Calculated properties

At the HSE06 level, wurtzite-stannite CdCu2Se4Si (uniaxial strain ∥ [010]: +1%) shows a volume per atom of 22.9 Å³ per atom. According to HSE06, MgPbSn2Te4 (P2/m) has a computed Eg (direct) of 0.662 eV. At the r2SCAN+D3(BJ) level, AsBrTe (P63mc) shows a volume per atom of 28.7 Å³ per atom. At the HSE06 level, Rh5Zn (P4/mmm) (+2.4% biaxial strain parallel to (001)) shows a lowest q = 0 optical phonon frequency ν_opt (minus sign if imaginary) of 92.46 cm^-1. At the r2SCAN level, AlGa5N2P4 (P3m1) (-0.8% biaxial strain parallel to (11-20)) shows a strain energy Es of 1.396 meV atom⁻¹ and a ⟨σ∥⟩ (tension positive) of -1.722 GPa. According to r2SCAN, Bi2CuF8 (C2/m) has a lowest q = 0 optical phonon frequency ν_opt (minus sign if imaginary) of 67.19 cm^-1. According to MACE-MPA-0 (machine-learned potential), Ni2PdPtSi2 (P4mm) has a formation energy from the elements of -0.64 eV/atom. According to MACE-MPA-0 (machine-learned potential), AgCu2Ni9 (C2/m) has a B0 of 182 GPa. According to HSE03+SOC, Hf2CrIn (P4/mmm) (+2.4% uniaxial strain along [100]) has a volume per atom of 19.3 Å³ per atom. According to EAM (force field), Co4MoTi5 (P4/mmm) (+0.75% biaxial strain parallel to (110)) has a volume per atom of 14.9 Å³ per atom. According to GFN1-xTB (tight binding), 27R-CSi (-0.8% biaxial strain parallel to (0001)) has a volume per atom of 11.1 Å³ per atom. Experiment gives unstrained CSi (27-layer polytype, R3m) a volume of 10.34 Å³/atom (diffraction). According to HSE06+D3, HfPtS4 (P-3m1) (-1% biaxial strain parallel to (0001)) (remark: without LO-TO splitting) has a top zone-centre optical mode of 353 cm^-1. According to PBEsol, CLaMo2Si2 (P4/mmm) (uniaxial strain ∥ [110]: +2.4%) (remark: without LO-TO splitting) has a top zone-centre optical mode of 530 cm^-1. At the PBEsol level, BiHgKSr (F-43m) (remark: doubtful) shows a mean clamped-ion dielectric constant of 22.66 and a long-wavelength refractive index n∞ averaged over polarisation directions of 4.760. According to LDA, Al5P2AsN2 (I-4m2) (at 1.5 GPa) has a computed Eg (direct) of 1.659 eV. According to HSE06, IrNiW2 (Pmm2) has a density of states within about 0.2 eV of the Fermi energy of 0.471 states/eV per atom and a ⟨vF⟩ of 5.579 10⁵ m/s. According to HSEsol, Cd3HgSe3Te3Zn2 (Cm) has a harmonic mean of the directional hole effective masses of 0.210 mₑ and a mixing energy relative to Cd3HgZn2Te6 and Cd3HgZn2Se6 in the Cm structure of 12.87 meV atom⁻¹. According to PBEsol, Ba3O9PbSn2 (P-3m1) has a C33 of 243.2 GPa, a C44 of 88.62 GPa, a highest Γ-point phonon frequency of the simulation cell of 725.2 cm^-1, a Poisson's ratio (Hill) of 0.244, a polycrystalline longitudinal sound velocity of 5.739 km/s and an isotropic aggregate VS of 3.340 km/s. At the AM05 level, CdScZr4 (Cmmm) shows a computed VBM–CBM gap of 0.00 eV. At the SevenNet-0 (machine-learned potential) level, As2CaLaPd2 (P-3m1) shows a formation energy from the elements of -1.13 eV/atom. At the HSE06 level, AuCuLiPSe4 (I-4) shows a computed VBM–CBM gap of 1.43 eV. At the HISS+SOC level, MgO6P2 (C2/m) shows a conduction-band effective mass of 0.48 mₑ. According to r2SCAN, MgCuP (F-43m) has a volume per atom of 16.2 Å³ per atom. According to optB86b-vdW, BaF2Sr (R-3m) (+1.5% biaxial strain parallel to (0001)) (remark: doubtful) has a ⟨vF⟩ of 2.608 10⁵ m/s. According to r2SCAN, AcNa2Te4Y (P2/m) has a computed VBM–CBM gap of 1.81 eV. According to PET-OMat-S (machine-learned potential), Mo2Nb5V (C2) (uniaxial strain ∥ [100]: -1.5%) has a volume per atom of 17.0 Å³ per atom. According to r2SCAN+rVV10, L10 MnPt has a net spin moment of 0.00 Bohr magnetons per atom. At the DD-PBE0 level, LiNaRaSe4Sn (I-4) (uniaxial strain ∥ [001]: +2.4%) shows a computed Eg (direct) of 3.339 eV. At the r2SCAN level, O6Ra2SeZn (Fm-3m) shows a crystallographic density Dx of 8.560 g/cm3, an average distance from each atom to its closest neighbor of 2.096 angstrom, an a-axis lattice constant of 8.130 angstrom and an average distance from the Se site to its 6 nearest neighbors of 1.856 angstrom. At the PET-OMat-S (machine-learned potential) level, Ca3Lu2Ni6Y (Cmmm) shows a lowest q = 0 optical phonon frequency ν_opt (minus sign if imaginary) of 58.28 cm^-1. At the HSE06 level, BaMg2N2 (P-3m1) (external pressure of 3 GPa) shows a computed Eg (direct) of 2.264 eV. At the AM05 level, Ca2MgPd2 (Immm) shows a density of states within about 0.2 eV of the Fermi energy of 0.420 states/eV per atom.